Computed values

Formula & Symmetry & System & Theory & Remark & Result & experiment \\
\hline
half-Heusler NiTiSi & - & (110) in-plane biaxial strain of -1.2% & GGA-PBE & - & V/N 14.2 Å3/atom & unstrained NiTiSi (Pnma): volume = 13.19 Å³/atom (diffraction) \\
TiSe2 & P42/nmc & - & LDA & doubtful & DOS within ~0.2 eV of E$_F$ 0.294 states/eV per atom & - \\
NiFeB$_2$ & Pmn2$_1$ & (001) in-plane biaxial strain of -1.2% & GGA-PBE & - & V/N 7.8 Å3/atom & - \\
LuAlO3 & P63/mmc & - & GGA-PBEsol & - & lowest optical phonon frequency at Γ (imaginary shown as negative) 79.62 cm⁻¹ & - \\